Computed values

Task: estimate the DFT-r2SCAN result for gallium chloride (C2/m, monoclinic).
Answer: lattice parameter a 12.359 Å, lattice constant b 6.951 Å, c 7.190 Å and lattice parameter β 126.49 °

Task: estimate the r2SCANh result for carbon (Fd-3m, cubic).
Answer: lattice parameter a 3.552 Å
When it is measured, a = 3.567 Å (diamond, 300 K).

Q: What does DFT (LDA) give for B2 LaMg (Pm-3m, cubic)?
A: The lattice parameter a is 3.860 Å.
Experiment gives LaMg (Pm-3m) a = 3.965 Å (CsCl type, 298 K).

Q: What does PBE0 give for monoclinic indium orthotantalate?
A: The lattice parameter a is 4.835 Å, the lattice constant b is 5.797 Å, the c is 5.163 Å and the lattice parameter β is 91.34 °.
In experiments on it, a = 4.826, b = 5.775, c = 5.155 Å (wolframite, powder XRD, on the paper's own axes).